Computed values

We ran DFT (r2SCAN) on BaCdOSe in Cmcm and found that its K_0 is 52 GPa.

We ran DFT (r2SCAN) on Tl2HgSnSe4 in I-42m and found that its K_0 is 27 GPa.

When K6Na2MnMo6O24·12H2O in R-3m is calculated with r2SCAN+U+rVV10, the K_0 is 39 GPa.

When Rb2KMg3H9 in P63/mmc is calculated with DFT (r2SCAN), the K_0 is 32 GPa.

When Cs4Ni3F10 in Cmce is calculated with r2SCAN+U, the K_0 is 40 GPa.

We ran DFT (r2SCAN) on o-CsCu5S3 and found that its K_0 is 41 GPa.

When Ba3CrO6 in R-3 is calculated with DFT (r2SCAN), the K_0 is 85 GPa.

We ran DFT (r2SCAN) on antiperovskite Eu3SnO and found that its K_0 is 56 GPa.

We ran DFT (r2SCAN) on pyrochlore Gd2Sn2O7 and found that its K_0 is 185 GPa. When it is measured, the bulk modulus is 192.8 GPa (powder, ultrasonic resonance).

When Co2NbGa in Fm-3m is calculated with DFT (r2SCAN), the K_0 is 206 GPa.

When (NO)(BrF4) in I4cm is calculated with r2SCAN+rVV10, the K_0 is 27 GPa.

We ran DFT (r2SCAN) on V2Cr2C3 in C2/m and found that its K_0 is 200 GPa.